Computed values

At the HSE06 level, Zn6S3SeTe2 (space group Cm) shows a computed E_gap of 1.7 eV. At the PET-OMat-S (machine-learned potential) level, CdHgMg2Te4 (space group No. 82) (under biaxial strain of +3% in the (001) plane) shows a cell volume per atom of 36 Å³ per atom. At the r2SCAN level, Cs2F6NaSb (space group No. 225) shows a computed E_gap of 4.6 eV. At the BEEF-vdW level, Ge4Nb3Ti3 (space group No. 38) (under biaxial strain of +1% in the (001) plane) shows a cell volume per atom of 17 Å³ per atom. According to PBEsol, Ag4CeIn2Y (space group No. 123) (remark: doubtful) has a net magnetic moment μ of 0.1 μB/atom. According to PET-OMat-S (machine-learned potential), CoSi2 (space group No. 191) has a cell volume per atom of 13 Å³ per atom. In the lab, CoSi2 (Fm-3m) shows a volume of 12.87 Å³/atom (diffraction). According to HSE06+D3, C7H5NO5 (space group No. 2) (under biaxial strain of +1.5% in the (001) plane) has a longest H–X distance (X = first-shell neighbor) of 1.082 Å. At the PBEsol level, Tl2CuCl2Br2 (space group I4/mmm) (+1% biaxial strain in the (110) plane) shows a cell volume per atom of 26 Å³ per atom. According to MACE-MPA-0 (machine-learned potential), Ga3Ir7 (space group No. 12) has a cell volume per atom of 15 Å³ per atom. According to HSE03, Al4TeSe5 (space group C2) has a photon energy at which the absorption coefficient reaches 10 μm⁻¹ of 2.889 eV, a reflectance at 589 nm of 31.31 %, a refractive index at a wavelength of 589 nm of 3.539, an Im(ñ) at 589 nm of 0.080, a refractive index at a wavelength of 193 nm of 2.347 and an Im(ñ) at 193 nm of 2.814. According to HSE06, SrAuIn (space group Pnma) has a cell volume per atom of 27 Å³ per atom. According to r2SCAN, PbTe3 (space group No. 129) has a cell volume per atom of 33 Å³ per atom.